Calculated properties

Task: estimate the DFT-r2SCAN result for CuAu-ordered GaP0.5As0.5.
Answer: Voigt–Reuss–Hill shear modulus 56.60 GPa, Young's modulus E in the Hill approximation 138.7 GPa, C11 177.5 GPa, C12 27.57 GPa and C13 55.39 GPa

Task: estimate the SCAN result for FeNi (Pm-3m).
Answer: calculated energy gap 0.00 eV

Q: What does DFT-r2SCAN give for orthorhombic ZnGeN2 (Pna21) (remark: doubtful: it includes the strain energy of another functional's geometry)?
A: The E_form is -0.36 eV atom⁻¹.

Task: estimate the r2SCAN+D4 result for Al2SeS (P-6m2) (P-6m2 order with 33% unlike pairs).
Answer: calculated energy gap 1.52 eV

Q: What does PET-OMat-S (machine-learned potential) give for AgRb2Sb (Cmcm) (ε_biax = +0.8% in the (100) plane)?
A: The strain energy is 0.538 meV per atom and the mean in-plane normal stress in the tension-positive convention is 0.277 GPa.

Task: estimate the PET-OMAD-S+D3(BJ) (machine-learned potential) result for Pb2ZrTiO6 (P4mm) (-1% uniaxial strain along [110]) (remark: doubtful: it relaxed to a cell whose proportions differ from the given one's by over 8%).
Answer: atomic volume 13.0 Å3/atom

Experiment gives unstrained BaMn2O5Y (P4/nmm) a saturation moment per atom of 0.1056 μB (powder, magnetization).
Q: What does BLYP give for BaMn2O5Y (P4/mmm) (-1.2% [001] uniaxial strain) (remark: not the ground state)?
A: The net magnetization is 0.82 Bohr magnetons per atom.

When MgGa2O4 (Fd-3m) is measured, a = 8.3 Å (H1_1 (spinel type), diffraction) and the density is 5.298 g/cm³ (spinel, X-ray density).
Q: What does DFT (LDA) give for spinel magnesium gallium oxide?
A: The length of lattice vector a is 8.286 Å, the density ρ is 5.319 g/cm3, the average nearest-neighbour interatomic distance is 1.962 Å, the shortest center-to-vertex distance in the Mg coordination polyhedron is 1.953 Å and the maximum first-shell bond length around magnesium is 1.953 Å.

Task: estimate the DFT-r2SCAN result for Ag5I2N (R-3m).
Answer: E_form 0.29 eV atom⁻¹

Task: estimate the DFT (LDA) result for Al2NP (R3m) (-2.4% biaxial strain in the (0001) plane).
Answer: strain energy 12.90 meV per atom and mean in-plane normal stress in the tension-positive convention -5.136 GPa

Task: estimate the MACE-MPA-0 (machine-learned potential) result for GaScN2 (P3m1).
Answer: atomic volume 13.1 Å3/atom

Q: What does DFT-PBEsol give for BaMnO5Y2 (Immm)?
A: The N(E) within ~0.2 eV of EF is 0.218 states/eV per atom, the spin polarization around the Fermi energy is -46.01 % and the largest single-site spin moment (m_max) is 3.709 Bohr magnetons.

Task: estimate the DFT-PBEsol result for Ag4CuNiSn2 (Pm) (ε_biax = -1.2% in the (010) plane).
Answer: length of lattice vector a 4.895 Å, cell length b 4.606 Å, c-axis lattice parameter 5.786 Å, density ρ 10.07 g/cm3, average nearest-neighbour interatomic distance 2.764 Å and shortest center-to-vertex distance in the Sn coordination polyhedron 2.744 Å

Task: estimate the GLLB-SC result for a free-standing 2D crystal of molybdic anhydride (biaxially strained in plane by -1.5%).
Answer: electron band mass 0.54 m₀

Q: What does DFT-PBEsol give for Co3NiSi8 (Cmmm)?
A: The N(E) within ~0.4 eV of EF is 0.270 states/eV per atom.

In experiments on PdSnZr (F-43m), the volume is 21.05 Å³/atom (diffraction).
Q: What does revPBE give for PdSnZr (F-43m)?
A: The atomic volume is 22.1 Å3/atom.

Measurements on AgSeTl (Pnma) find a volume of 25.11 Å³/atom (diffraction).
Task: estimate the DFT (LDA) result for AgSeTl (Pnma).
Answer: atomic volume 22.8 Å3/atom

In experiments on unstrained ZrO2 (monoclinic, P21/c), the smallest direct gap is 5.3 eV (electron energy loss spectroscopy).
Q: What does DFT-PBEsol give for rutile-type zirconium(IV) oxide (P42/mnm) (ε_biax = -1.5% in the (001) plane)?
A: The calculated smallest direct gap is 3.617 eV.

Task: estimate the DFT-PBEsol result for CuNaS (P4/nmm) (in the unit cell of NaCuSe).
Answer: average nearest-neighbour interatomic distance 2.621 Å and average S-site bond length (4 nearest neighbors) 2.441 Å

Measurements on unstrained HfO2 (monoclinic, P21/c) find a band gap of 5.54 eV (single crystal, optical measurement quoted from earlier work).
Q: What does HSE06@PBE give for monoclinic hafnium(IV) oxide (+3% [010] uniaxial strain)?
A: The calculated energy gap is 5.87 eV.

Task: estimate the AM05 result for AgCuNiSn (F-43m).
Answer: N(E) within ~0.2 eV of EF 0.455 states/eV per atom and average vF 7.192 10⁵ m/s

Task: estimate the DFT-PBEsol result for hexagonal-diamond germanium (P63/mmc).
Answer: lowest optical phonon frequency at Γ (imaginary shown as negative) 49.39 cm-1

Task: estimate the PET-MAD-S 1.6 (machine-learned potential) result for ordered Cd0.5Hg0.5Te (P-4m2) (-1% [100] uniaxial strain).
Answer: atomic volume 35.3 Å3/atom

Q: What does HSE06@PBE give for Cs3Nb2O9Ta (Cmmm)?
A: The calculated energy gap is 3.18 eV.